DFT results

- TiMo2 (Fmmm, No. 69): rSCAN calculated E_gap 0.00 eV
- TiSiO4 (F-43m, No. 216), at 4 GPa: PBE0 calculated E_gap 6.74 eV
- ordered CdS0.5Se0.5 (R3m, No. 160): PBEsol (remark: without LO-TO splitting) highest phonon wavenumber at q = 0 (without LO–TO splitting) 264 cm^-1
- In2GaSb3 (P3m1, No. 156), +1.5% biaxial strain in the (10-10) plane: SevenNet-l3i5 (machine-learned potential) V/N 35.0 Å^3/atom
- CuAu-ordered In0.5Ga0.5Sb (P-4m2, No. 115): vdW-DF bulk modulus K 34 GPa
- cubic perovskite PbHfO3, started as Pmmm: HSEsol calculated E_gap 3.42 eV; vs measured: PbHfO3 (perovskite, Pbam): band gap = 3.4 eV (optical measurement)
- ordered PbS0.5Se0.5 (R-3m, No. 166): PBEsol V/N 27.0 Å^3/atom
- MgCdNF (P3m1, No. 156), at 3 GPa: PBEsol lowest ω_opt(Γ) (< 0 if imaginary) 64.16 cm^-1
- Ba2YInSe5 (Cmc2_1, No. 36), -1% biaxial strain in the (001) plane: PBEsol average electron effective mass 0.20 m_e
- MgCd5S6 (P3m1, No. 156): PET-MAD-S 1.6 (machine-learned potential) V/N 24.9 Å^3/atom
- In4As3N (P-43m, No. 215): PBEsol (remark: doubtful: differences from other cells or methods may come from unequal k-meshes, smearings or other settings) modulus of rigidity (Hill average) 25.30 GPa, modulus of elasticity (Hill average) 67.46 GPa, elastic tensor component C11 91.63 GPa, elastic tensor component C12 55.32 GPa, elastic tensor component C44 31.60 GPa, ν_VRH 0.333
- Bi2Te2Se, sheet, +1% biaxial strain in its plane: LDA harmonic average of the effective mass of holes over crystal directions 0.509 m_e
- PdPt (Fd-3m): WC calculated E_gap 0.00 eV
- In2GaAl2Sb5 (Cm), -3% biaxial strain in the (001) plane: rSCAN V/N 30.4 Å^3/atom
- Li8GeO6 (P6_3cm, No. 185): PBEsol+U calculated E_gap 3.64 eV
- NaS (Pm-3m, No. 221), at 6 GPa: PET-OMat-S (machine-learned potential) V/N 17.3 Å^3/atom; vs measured: NaS (R-3m) at ambient pressure: volume = 26.23 Å³/atom (diffraction)
- Nb7Co6 (R-3m, No. 166), +3% biaxial strain in the (0001) plane: PBE strain perpendicular to the (0001) plane -2.264 %
- WHfS3Se (P3m1, No. 156): r2SCAN+D3(BJ) V/N 20.5 Å^3/atom
- ordered InTe0.5S0.5 (P4/mmm, No. 123): PBEsol calculated E_gap 0.00 eV
- ZnCdSeTe (P3m1, No. 156), -1% biaxial strain in the (11-20) plane: PET-OMAD-S (machine-learned potential) V/N 27.8 Å^3/atom
- LiBiCl6 (R-3, No. 148), +2% uniaxial strain along [0001]: PBEsol (remark: without LO-TO splitting) highest phonon wavenumber at q = 0 (without LO–TO splitting) 266 cm^-1
- TaNb3As2P2 (Cm, No. 8): PBEsol formation energy -0.90 eV/atom
- Mn2SbBr (R3m, No. 160): PBEsol DOS within ~0.2 eV of EF 0.509 states/eV per atom, mean Fermi velocity ⟨vF⟩ 2.538 10⁵ m/s, largest atomic spin magnetic moment 3.005 μ_B
- ilmenite-type LiAsO3, -0.8% biaxial strain in the (0001) plane: HSE06@PBE calculated E_gap 5.69 eV